DFT results

[r²SCAN] Zr₂Cu₂GeSiSb₂ (#115): cell length a = 3.835 Å, c-axis lattice parameter = 10.09 Å
[r²SCAN] tantalum niobium carbide (Ta₃Nb₄C₇) (#166): cell length a = 3.163 Å, c-axis lattice parameter = 54.26 Å
[HSE06+D3(BJ)] zirconium titanium tin selenide (ZrTi₂SnSe₈) (#12): computed bandgap energy = 0.00 eV
[HSE] cobalt nickel sulfide (Co₅NiS₈) (#119), neutral Co vacancy defect (Vac_Co) (6-fold site), supercell of 28 atoms: DOS within ~0.4 eV of EF = 0.281 states/eV per atom
[SG4] Ti2Ag (I4/mmm), (101) surface, 14.1 Å film (remark: doubtful: it includes the strain energy of another functional's geometry): specific surface energy = 2.11 J m⁻²
[HISS+SOC] HgPH3 (P21/m), sheet, 3 layers: computed direct band gap = 3.017 eV
[r²SCAN] Ga₅PAs₃Sb (010) surface (#44), 4.0 Å thick layer: specific surface energy = 0.55 J m⁻²
[GGA-PBEsol] Ti-Nb-Mo compound Ti₄Nb₂Mo (#2), (001) slab, 6.0 Å thick layer: DOS within ~0.2 eV of EF = 1.259 states/eV per atom
[r²SCAN] L12 NbRu3 (Pm-3m), Ag substituting for Nb, 1 in 8: cell length a = 3.870 Å, mean dopant–neighbour distance over the 12 closest atoms = 2.725 Å, relative variation of the volume per atom = -0.121 %
[r2SCAN+D3(BJ)] MgHfO3 (R-3): formation energy from the elements = -3.45 eV atom⁻¹
[HSE] tantalum phosphide (TaP) (#109), (100) slab, 8.3 Å thick layer: computed bandgap energy = 0.00 eV [expt.: bulk TaP (I41md): band gap 0 eV (metallic, no gap)]
[GGA-PBEsol] Fe-langasite Sr₃Fe₃Si₂NbO₁₄, Ge on the Si site (Ge_Si), 1 out of 6 (remark: not the ground state): total magnetization of the cell = 45 μB, maximum atom-resolved spin moment = 3.715 μB
[HSE] M'-YTaO4 (P2/c), Se substituting for O (4-fold site), 6.25% Se: computed width of the largest electronic gap close to EF = 4.492 eV, computed E_gap (HOMO-LUMO) = 4.492 eV [expt.: undoped YTaO4 (P2/c): band gap 5.1 eV (powder, absorption edge and luminescence excitation)]
[GGA-PBEsol] lanthanum copper gold germanide (LaCuAuGe₂) (#119), (100) slab, 8.5 Å thick layer: DOS within ~0.2 eV of EF = 0.445 states/eV per atom
[PET-MAD-S 1.6 (machine-learned potential)] Ti-Ru-Cu compound Ti₄Ru₃Cu (#47), Hf on the Ti site (Hf_Ti) (next to 4 Cu and 4 Ru), 1 out of 16: ΔE_sub = 0.02 eV
[r²SCAN] Co-Ag-Al compound Co₂Ag₃Al₃ (#8), (010) slab, 4.3 Å thick layer (remark: doubtful): specific surface energy = 1.50 J m⁻²